Simulation summary

With PBE+D3(BJ), we obtain for a two-dimensional (2D) nanosheet of MoSSe [C2/m, No. 12] (1-layer-thick film) a heat of formation of -0.75 eV per atom. With PBEsol, we obtain for a neutral Sb-on-In antisite in As2Ga2InSb [P3m1, No. 156] (24 atoms per supercell, pure elements as reference) a formation energy E_f of 1.75 eV. With LDA, we obtain for the zircon-type HfO4Si (110) surface (slab thickness = 9.3 Å) an EA of 3.78 eV. With r2SCAN, we obtain for CsCl-type CsI [Pm-3m] (remark: doubtful: it includes the strain energy of another functional's geometry) a heat of formation of -1.90 eV per atom. As measured, it has a formation enthalpy of -346.6 kJ/mol (298.15 K, evaluated thermochemical data). Calculations on a neutral vacant Se site in HgMgSeTe [R3m, No. 160] (28 atoms per supercell, pure elements as reference) with r2SCAN (remark: doubtful: it includes the strain energy of another functional's geometry) yield a formation energy E_f of 2.44 eV. Calculations on a sheet of WMoS2Se2 [Cm] (3 layers) with PBE+D3(BJ) (remark: doubtful) yield an EA of 4.09 eV. Calculations on MoP [P3m1, No. 156] with PW91 yield a D(E) averaged from about 0.4 eV below to about 0.4 eV above E_F of 0.402 states/eV per atom. With PBEsol, we obtain for GaInO3 [R32, No. 155] a lattice constant a of 5.278 Å and a unit-cell edge length c of 13.90 Å. Calculations on the CaF2-type NiSi2 (110) surface (slab thickness = 3.8 Å) with PBEsol yield a WF of 4.61 eV. When NiSi2 (Fm-3m) is measured, the work function is 5.03 eV. With PBE, we obtain for the Al4CuRu (11-20) surface [R-3m, No. 166] (slab thickness = 4.1 Å) (remark: doubtful: it includes the strain energy of another functional's geometry) a surface formation energy of 1.47 J/m2. Calculations on the PbCl2-type BaCl2 (010) surface (slab thickness = 4.7 Å) with rSCAN yield an EA of 1.96 eV. Calculations on ellisite (AsS3Tl3) with PBEsol (remark: doubtful) yield an ε_s of 25.4. With RPBE, we obtain for a neutral vacant Fe site in iron pyrite (FeS2) (supercell of 24 atoms) a net magnetic moment of the simulation cell (spin only) of 1.988 μB and a maximum local spin moment of 0.302 μB. Calculations on a neutral Se-on-Sn antisite (next to 3 S and 3 Se) in ordered SnS1.5Se0.5 [P3m1, No. 156] (24 atoms per supercell, pure elements as reference) with LDA (remark: doubtful: it includes the strain energy of another functional's geometry) yield a formation energy E_f of 1.67 eV. Calculations on In substituting for Zn (site 2 of 2) in MgCdZn2S4 [R3m] (1 in 8) with optB88-vdW (remark: doubtful) yield a substitution energy E_sub of 1.44 eV. With r2SCAN, we obtain for AgCCd2Cl [Pm, No. 6] a lattice constant a of 4.429 Å, a b of 4.574 Å and a unit-cell edge length c of 4.575 Å.